First-principles data

rVV10 run on trigonal SnMoS3Se [P3m1, #156], at 1.5 GPa finished: computed band gap = 0.00 eV
r2SCAN run on hexagonal GeZn2O3 [P63mc, #186] finished: computed band gap = 0.73 eV
PBEsol run on HfVSe4, nanosheet (remark: doubtful: the average over energy may be far from the value at the Fermi level itself, and can even change the other way) finished: average DOS within approximately ±0.2 eV of the Fermi level = 0.453 states/eV per atom
r2SCAN run on tetragonal ThPd4Al8 [I4/mmm, #139] finished: average DOS within approximately ±0.4 eV of the Fermi level = 0.319 states/eV per atom, isotropic shear modulus μ (Hill approximation) = 76.84 GPa, VRH Young's modulus = 193.9 GPa, second-order elastic constant C11 = 264.0 GPa, second-order elastic constant C12 = 80.32 GPa, second-order elastic constant C13 = 72.01 GPa
HSE06@PBE run on zabuyelite (Li2CO3), +1.6% (001) biaxial strain finished: computed minimum direct band gap = 7.251 eV; vs experiment: unstrained Li2CO3 (C2/c): optical gap 7.5 eV (roughly, between 7.1 and 7.6 eV by the onset's assumed shape, at 295 K, by reflection electron energy loss spectroscopy)
PBEsol run on rhombohedral ordered Ga0.5Al1.5O3 [R-3, #148] finished: formation energy from the elements = -2.72 eV/atom
PBE run on cubic Ni [Fm-3m, #225] finished: B0 = 200 GPa; vs experiment: bulk modulus 186 GPa (isothermal)
r2SCAN run on hexagonal InC [P63mc, #186], in the unit cell of InN (remark: without LO-TO splitting) finished: highest optical phonon frequency at Γ = 606 cm-1
PBE run on tetragonal ordered Hf0.5Zr0.5N [P4/mmm, #123] (remark: without LO-TO splitting) finished: highest optical phonon frequency at Γ = 502 cm-1
PBEsol run on B20 NiSi [P213] finished: total density of states (TDOS) at EF = 0.311 states/eV per atom, energy per atom referenced to the Pnma structure = 85.42 meV atom⁻¹
r2SCAN+D3(BJ)-ATM run on tetragonal TiSi3O8 [I-42d, #122], chemically ordered, I212121 finished: formation energy from the elements = -3.04 eV/atom
PBE0@PBE run on rhombohedral LuAgH2F2 [R3m, #160] finished: computed band gap = 3.95 eV
PBE run on hexagonal MgCo6Ge6 [P6/mmm, #191], +1% (10-10) biaxial strain finished: c lattice constant = 7.791 angstrom, D_calc = 7.771 g/cm3, average nearest-neighbor distance ⟨dNN⟩ = 2.464 angstrom, minimum distance from Co to its nearest neighbors = 2.429 angstrom, first-shell Co bond distance (max.) = 2.647 angstrom, εzz (z normal to the (10-10) plane) = -0.613 %; vs experiment: unstrained MgCo6Ge6 (P6/mmm): a = 5.071, c = 7.745 Å (diffraction)
PBE+D3(BJ) run on trigonal TaSSe [P3m1, #156], in the unit cell of HfSSe finished: average DOS within approximately ±0.2 eV of the Fermi level = 0.775 states/eV per atom, mean carrier speed at the Fermi energy = 3.765 10⁵ m/s
PBEsol run on MnP-type PdSi [Pnma, #62], +1.5% (001) biaxial strain finished: average DOS within approximately ±0.2 eV of the Fermi level = 0.246 states/eV per atom
LDA run on rhombohedral MgScGaO4 [R3m, #160], +3% [0001] uniaxial strain (remark: doubtful) finished: hole eff. mass (directional harmonic avg.) = 2.374 m₀